| formula | space group | case | lab value | method | remark | result |
|---|---|---|---|---|---|---|
| 3C-SiC | F4̄3m, cubic | - | thermal conductivity = 4.9 W/(cm K), or 490 W/(m K) (β) | PET-OMAD-S (machine-learned potential) | - | directionally averaged lattice thermal conductivity κL at 300 K 502.3 W/(m·K); average lattice thermal conductivity of the isotopically pure crystal at 300 K 583.8 W/(m·K) |
| InGaAl₂Sb₃As | Cm, monoclinic | - | - | MACE-MPA-0 (machine-learned potential) | - | bulk modulus B0 49 GPa |
| NaCd2GaSeS3 | Cm | - | - | DFT (PBEsol) | - | volume per atom 24.6 A^3/atom |
| Al4NSb3 | I-42m | +4.5% uniaxial strain along [110], other dimensions held | - | hybrid DFT (HSE06) | - | calculated bandgap 0.38 eV |
| Ni6SiAs | P4/mmm | - | - | HISS | - | calculated bandgap 0.00 eV |
| Ti3C | R-3c | on the lattice of Ti3O | - | hybrid DFT (HSE06) | without LO-TO splitting | highest optical phonon frequency at Γ 682 cm^-1 |
| CaTa₂O₆ | P4/mmm, tetragonal | - | - | DFT (r2SCAN) | doubtful | CBM effective mass 0.44 m_e |
| SrNi₂Si | Pmmn, orthorhombic | - | - | hybrid DFT (HSE06) | - | electronic DOS in a window of about ±0.2 eV centered on the Fermi energy 0.256 states/eV per atom |
| Li₄RaSb₂ | R3̄m, rhombohedral | - | - | PBEsol+SOC | - | volume per atom 24.9 A^3/atom |
| AgCu₂AuSn₂ | I4mm, tetragonal | shear strain of +3.6% between the [110] and [001] directions | - | vdW-DF-cx | - | electronic DOS in a window of about ±0.2 eV centered on the Fermi energy 0.307 states/eV per atom; total energy per atom referenced to zero strain 0.909 meV atom⁻¹; shear stress τ 0.407 GPa |
| Ta₃Rh₅ | Cmmm, orthorhombic | -0.8% biaxial strain parallel to (001) | - | DFT (r2SCAN) | - | electronic DOS in a window of about ±0.2 eV centered on the Fermi energy 0.719 states/eV per atom; total energy per atom referenced to zero strain 1.648 meV atom⁻¹; mean in-plane normal stress in the tension-positive convention -2.230 GPa |
| ScAs₃Te₆ | R3m, rhombohedral | - | - | rVV10 | - | CBM effective mass 0.11 m_e |
| SrCdO2 | R-3m | - | - | DFT (PBEsol) | - | bulk modulus B0 114 GPa |
| LiGaO₂ | I4̄2d, tetragonal | - | LiGaO2 (Pna21): band gap = 5.6 eV (powder, optical band gap) | DFT (PBEsol) | - | calculated direct band gap 3.243 eV |
| ZrAl₂Si₂ | P3̄m1, trigonal | - | - | r2SCAN-L | - | calculated bandgap 0.00 eV |
| CuGeBi | F-43m | - | - | hybrid DFT (HSE06) | - | volume per atom 21.9 A^3/atom |
| ScIn₂AlN₄ | I4̄, tetragonal | - | - | DFT (PBEsol) | - | static k value 11.6 |
| Y2CuAl | Fm-3m | - | - | PET-OMAD-S (machine-learned potential) | - | volume per atom 21.9 A^3/atom |
| MgLaSn | P4/nmm, tetragonal | - | - | DFT (PBEsol) | - | (ρλ)_ab 21.49 10⁻¹⁶ Ω m²; ρλ along the c-axis 31.32 10⁻¹⁶ Ω m²; Hill-averaged Poisson ratio 0.276; polycrystalline longitudinal sound velocity 4.085 km/s; vt (polycrystal) 2.272 km/s; Debye temperature ΘD from the average sound velocity 249.6 K |
| LiSc₂NbO₆ | R3, rhombohedral | +4.5% equibiaxial strain in (0001), other strain components zero | - | r2SCAN+rVV10 | - | calculated direct band gap 4.234 eV |
| Al3P2As | I-4m2 | - | - | PET-OMat-S (machine-learned potential) | - | elastic stiffness coefficient c44 56.46 GPa; Hill-averaged Poisson ratio 0.260; empirical Vickers hardness estimate 6.652 GPa; polycrystalline longitudinal sound velocity 6.998 km/s; vt (polycrystal) 3.984 km/s; Debye temperature ΘD from the average sound velocity 472.5 K |
| AgBSe₂ | C2/m, monoclinic | - | - | DFT (PBEsol) | - | lowest optical phonon frequency at Γ (imaginary shown as negative) 69.59 cm^-1 |
| Li₂Tl₂STe₂Se | C2, monoclinic | - | - | MACE-MPA-0+D3(BJ) (machine-learned potential) | - | formation energy from the elements -0.53 eV per atom |
| CaO | - | -3% strain applied along the [110] axis | unstrained CaO (Fm-3m): highest zone-centre phonon = 311 cm⁻¹ | rigid-ion Morse (force field) | without LO-TO splitting | highest optical phonon frequency at Γ 421 cm^-1 |